compound  symmetry  system  method  volume [Å^3/atom]  experiment
Re3Nb2  C2/m  -  BLYP  16.7  -
Au4Si  I-42m  ε_[110] = -3%, uniaxial  r2SCAN+D3(BJ)  17.6  -
L12 Ni3Cr  Pm-3m  ε_[001] = +2%, uniaxial  r2SCAN meta-GGA  11.0  -
Cd6Te5Se  Cm  -  r2SCAN0  33.7  -
W2Al  I4/mcm  -  DFT (PBEsol)  15.1  -
Ga4NP2As  R3m  at 6 GPa  CHGNet 0.3.0 (machine-learned potential)  17.8  -
CsSiS3  P-1  ε_[100] = -1.5%, uniaxial  optB88-vdW  28.1  -
IrGe  P6_3/mmc  -  r2SCAN meta-GGA  16.2  IrGe (Pnma): volume 15.37 Å³/atom (diffraction)